DFT results

formula, space group, system, method, volume [A^3/atom], observed
monoclinic AuLu3O6, C2/m, -, r2SCAN meta-GGA, 13.6, -
Si-II, -, -, r2SCAN meta-GGA, 15.2, "Si (Fd-3m): volume 20.02 Å³/atom (300 K, diffraction)"
orthorhombic FeNi2Se2, Ibam, -, r2SCAN meta-GGA, 15.1, -
orthorhombic Cd3Cs2Te4, Ibam, -, DFT (PBE), 40.7, volume 37.08 Å³/atom (diffraction)
hexagonal Li5CBr, P-6m2, -, r2SCAN meta-GGA, 13.9, -
TaNiAl, F-43m, -, r2SCAN meta-GGA, 15.7, -
tetragonal VYNaO4, P4/nmm, -, r2SCAN+U, 12.4, -
rhombohedral TiBaO3, R3m, -, DFT (PBE), 13.4, volume 12.83 Å³/atom (diffraction)
monoclinic NiCo3LaB4, P2, -, DFT (PBE), 10.8, -
Cs2SnAs2S6, P-3m1, -, r2SCAN+rVV10, 28.2, -
rhombohedral Ti2LaNaO6, R32, -, r2SCAN meta-GGA, 11.5, -
tetragonal TcNb5Si2, I4/mcm, -, r2SCAN meta-GGA, 16.6, -
Bi2Te2BrCl, Pm, -, r2SCAN+D3, 34.3, -
hexagonal LuCsSe2, P63/mmc, -, r2SCAN meta-GGA, 31.3, -
Mg3SbN, Pm-3m, -, DFT (PBE), 16.8, -
BeH(BH4), Cc, -, DFT (PBE), 8.8, -
B3O4Cl, P21, no spin, r2SCAN+rVV10, 13.4, -
pyrochlore IrPbO3, -, -, DFT (PBE), 13.9, -
Rb3AuPb4, Pmmn, -, r2SCAN meta-GGA, 41.5, -
Cu2CrO5, C2/c, -, r2SCAN+U, 11.4, -
orthorhombic CoKCsO3, Ama2, -, r2SCAN meta-GGA, 19.9, -
TaVO4, I41md, -, r2SCAN+U, 11.1, -
monoclinic Bi2TeO6, P21/c, -, DFT (PBEsol), 13.2, -
rhombohedral Ti3RhTe5, R3m, -, r2SCAN+rVV10, 23.8, -
tetragonal Ta3Hf2C4N, I4/mmm, -, r2SCAN meta-GGA, 11.5, -
orthorhombic Ga2BaTe4, Cccm, -, r2SCAN meta-GGA, 36.0, -
rhombohedral HfNaON, R-3m, -, r2SCAN meta-GGA, 12.5, -
tetragonal In4Y3Eu, I4/mmm, -, r2SCAN meta-GGA, 27.3, -
tetragonal Mg2SrP2, I4/mmm, -, r2SCAN meta-GGA, 22.7, -
orthorhombic K2BC3N3, Fdd2, -, r2SCAN meta-GGA, 17.8, -
tetragonal Bi2Sr4O, I4mm, -, r2SCAN+rVV10, 31.2, -
orthorhombic PtCa, Cmcm, -, DFT (PBE), 23.4, -